DFT results

Q: What does r²SCAN+D3(BJ)-ATM give for monoclinic TiSnTe4 (#10) (ε_[010] = -2%, uniaxial)?
A: The electronic density of states near the Fermi level (within about 0.2 eV) is 0.366 states/eV per atom, the E(ε) − E(0) is 2.863 meV/atom and the axial stress under uniaxial loading (tensile positive) is -1.593 GPa.

Measurements on AuGa2 (Fm-3m) find a volume of 18.57 Å³/atom (diffraction).
Task: estimate the SevenNet-0 (machine-learned potential) result for AuGa2 (Fm-3m).
Answer: mean atomic volume 20.0 Å3/atom

Q: What does PW91 give for Cs2Al2SO3 (R-3m)?
A: The mean atomic volume is 20.9 Å3/atom.

Task: estimate the LDA result for trigonal Ge2V2Te5 (#164) (at the lattice parameters of Ge2Sb2Te5).
Answer: magnetic moment 0.45 Bohr magnetons per atom

Task: estimate the rev-vdW-DF2 result for orthorhombic AlB3N4 (#44).
Answer: calculated smallest direct gap 2.880 eV

Q: What does LDA give for trigonal VSnS2Se2 (#156)?
A: The electronic density of states near the Fermi level (within about 0.2 eV) is 0.398 states/eV per atom, the spin polarization ratio near the Fermi energy is 81.32 % and the largest on-site spin moment is 1.071 μB.

Task: estimate the HSE06 result for trigonal Ga3PAs2 (#156).
Answer: calculated Eg 1.73 eV

Q: What does PBEsol give for a free-standing 2D crystal of GeO?
A: The electron affinity is 2.70 eV.

Experimentally, unstrained KMgSb (P4/nmm) has a volume of 31.65 Å³/atom (diffraction).
Task: estimate the PET-MAD-S 1.6 (machine-learned potential) result for tetragonal KMgSb (#129) ((001)-plane biaxial strain: -1.5%).
Answer: mean atomic volume 31.1 Å3/atom

Q: What does r2SCAN give for orthorhombic BaSrHfTiO6 (#47) ((100)-plane biaxial strain: +1%)?
A: The CBM effective mass is 0.73 m_0.

Q: What does PBE give for MnLaYO4 (I4mm) (on the lattice of MgLaYO4)?
A: The magnetic moment is 0.54 Bohr magnetons per atom.

Experiment gives ZrOs2 (P63/mmc) a volume of 16.57 Å³/atom (diffraction).
Q: What does PET-MAD-S 1.6 (machine-learned potential) give for C14 ZrOs2?
A: The mean atomic volume is 16.8 Å3/atom.